With DFT (PBEsol), we obtain for MnCoAl in P4/nmm a formation enthalpy of -0.3 eV atom⁻¹.

Calculations on Sc5Nb2O12 in C2/m, monoclinic (in the La5Nb2O12 lattice) with DFT (PBEsol) (remark: without LO-TO splitting) yield a highest-frequency Γ mode without LO–TO splitting of 695 1/cm.

With DFT (PBEsol), we obtain for CdZn3Hg2S5Se in Cm, monoclinic (+2.4% (001) biaxial strain) a mean atomic volume of 23 Å³/atom.

With HSE06 hybrid DFT, we obtain for In2GaP2Sb in Cm (remark: doubtful: it includes the strain energy of another functional's geometry) a formation enthalpy of -0.3 eV atom⁻¹.

With DFT (PBEsol), we obtain for MnNb2Rh3 in P4/mmm (remark: not the ground state) a mean atomic volume of 15 Å³/atom.

With DFT (PBEsol), we obtain for BaSm2O3 in P-3m1, trigonal an incompressibility of 105 GPa.

Calculations on Ca3Zn2P4 in C2/m, monoclinic with DFT (PBEsol) yield a softest optical mode frequency at q = 0 (negative if unstable) of 102.8 1/cm.

Calculations on Ta2TiMoSi4 in Pmm2, orthorhombic with HISS yield a mean atomic volume of 15 Å³/atom.

Calculations on TaMoRhPt in Pmmm, orthorhombic with r2SCAN+rVV10 yield a theoretical band gap Eg of 0.0 eV.

Calculations on AgCoPd2As2 in P-4m2, tetragonal with PET-OMat-S (machine-learned potential) (remark: without LO-TO splitting) yield a highest-frequency Γ mode without LO–TO splitting of 228 1/cm.

With TM, we obtain for SrGaB2S3O3 in P1 (remark: doubtful: it includes the strain energy of another functional's geometry) a formation enthalpy of -1.5 eV atom⁻¹.

Calculations on In3GaP3Bi in Cm, monoclinic with DFT (PBEsol) (remark: without LO-TO splitting) yield a highest-frequency Γ mode without LO–TO splitting of 333 1/cm.

With r2SCAN+rVV10, we obtain for Cu2PbCl6 in R3, rhombohedral a N(E) within ~0.2 eV of EF of 0.522 states/eV per atom.

With vdW-DF-C09, we obtain for Hg4S2SeTe in Amm2 a mean atomic volume of 28 Å³/atom.

With DFT (PBEsol), we obtain for VCoGe in F-43m a mean atomic volume of 13 Å³/atom.

With r2SCAN meta-GGA, we obtain for NiAg in R-3m, rhombohedral a N(E) within ~0.2 eV of EF of 0.744 states/eV per atom, an average Fermi velocity of 4.068 10⁵ m/s, a spin polarization around the Fermi energy of -60.68 % and a maximum local spin moment of 0.728 μ_B.

With r2SCAN meta-GGA, we obtain for TiNbMo4 in F-43m, cubic a calculated density of 8.567 g cm⁻³, an avg. NN distance rNN of 2.769 angstrom, a length of lattice vector a of 7.409 angstrom and an avg. NN distance at the Mo site (6 neighbors) of 2.619 angstrom.

Experiment gives ZnGeN2 (Pna21) a volume of 11.40 Å³/atom (diffraction). Calculations on orthorhombic ZnGeN2 in Pna21 with PET-MAD-S 1.6 (machine-learned potential) yield a mean atomic volume of 11 Å³/atom.

Calculations on Mg3Pt2Au in P4/mmm, tetragonal with OFR2 yield a mean atomic volume of 16 Å³/atom.

With r2SCAN meta-GGA, we obtain for HfLuB4 in Pmmm, orthorhombic (in the HfZrB4 lattice) an avg. NN distance rNN of 2.039 angstrom and an avg. NN distance at the Lu site (12 neighbors) of 2.541 angstrom.

With r2SCAN meta-GGA, we obtain for Hf2VMo2 in R-3m a formation enthalpy of 0.1 eV atom⁻¹.

With HSE06 hybrid DFT, we obtain for CsScSe2 in R-3m a theoretical band gap Eg of 2.2 eV.

Calculations on Cs2N3I in P4/mbm with HSE06 hybrid DFT yield a theoretical band gap Eg of 5.3 eV.

Calculations on Mg8Cu2AlZn in P422, tetragonal (under uniaxial strain of -1% in the [001] direction) with r2SCAN+D3(BJ) yield a N(E) within ~0.4 eV of EF of 0.338 states/eV per atom.